Task: estimate the LDA result for rhombohedral GaVSn2 intermetallic (R3m).
Answer: volume 20.1 Å³ per atom

Experiment gives AsSc (Fm-3m) a volume of 20.39 Å³/atom (diffraction).
Task: estimate the MACE-MPA-0 (machine-learned potential) result for rock-salt AsSc.
Answer: volume 20.7 Å³ per atom

Q: What does PBE+D3(BJ) give for monoclinic Br2CdCl2Zn (Cm)?
A: The volume is 25.2 Å³ per atom.

Task: estimate the MEAM (force field) result for monoclinic MnFe2Ni3 intermetallic (C2/m) (-2% uniaxial strain along [100]).
Answer: volume 11.4 Å³ per atom

Task: estimate the vdW-DF-C09 result for rhombohedral NaLiNb2O6 (sodium lithium niobium oxide) (R3) (at 8 GPa).
Answer: volume 10.7 Å³ per atom

Q: What does MACE-MPA-0 (machine-learned potential) give for monoclinic ordered Ge0.4Si0.6O2 (C2) (+0.5% biaxial strain in the (001) plane)?
A: The volume is 22.4 Å³ per atom.

Task: estimate the GGA-PBEsol result for hexagonal C2HfSi (P6_3mc).
Answer: volume 13.0 Å³ per atom

Task: estimate the GFN1-xTB (tight binding) result for SnGe (F-43m) (-0.5% uniaxial strain along [111]).
Answer: volume 28.2 Å³ per atom

Q: What does PET-OMAD-S (machine-learned potential) give for orthorhombic SrHfMo2P6 (strontium hafnium molybdenum phosphide) (Pma2) (+1.5% biaxial strain in the (001) plane)?
A: The volume is 17.6 Å³ per atom.

Task: estimate the GGA-PBE result for cubic Hf4IrNi intermetallic (F-43m).
Answer: volume 18.8 Å³ per atom

Task: estimate the GGA-PBEsol result for Sn3Ge3Si2 (P3m1) (-1% biaxial strain in the (11-20) plane).
Answer: volume 25.9 Å³ per atom

Q: What does rSCAN give for trigonal ReMoWSe9 (rhenium molybdenum tungsten selenide) (P3m1)?
A: The volume is 30.8 Å³ per atom.